{"formula": "As11 Bi5 O23", "sg": "#1", "xc": "G0W0 with spin-orbit coupling", "calculated band-gap energy [eV]": 3.41}
{"formula": "N7 Sc2 Zr6", "sg": "#225", "xc": "r²SCAN", "calculated band-gap energy [eV]": 0.00}
{"formula": "NaLiF2", "sg": "P4/mmm", "xc": "HSE", "calculated band-gap energy [eV]": 9.50}
{"formula": "Mg1 O4 Zn3", "sg": "#26", "xc": "r2SCANh", "calculated band-gap energy [eV]": 2.70, "measured": "Mg1 O4 Zn3 (alloy, P63mc): band gap 3.83 eV (film, optical absorption)"}
{"formula": "Ge1 Si2 Sn1", "sg": "#122", "xc": "HSE", "calculated band-gap energy [eV]": 1.04}
{"formula": "H8 N4 Th5", "sg": "#166", "xc": "HSE", "calculated band-gap energy [eV]": 0.49}
{"formula": "LiCu2AsS4", "sg": "I-42m", "xc": "HSE", "calculated band-gap energy [eV]": 1.95}
{"formula": "Sr3Ag2S4", "sg": "R-3m", "xc": "HSE", "calculated band-gap energy [eV]": 2.69}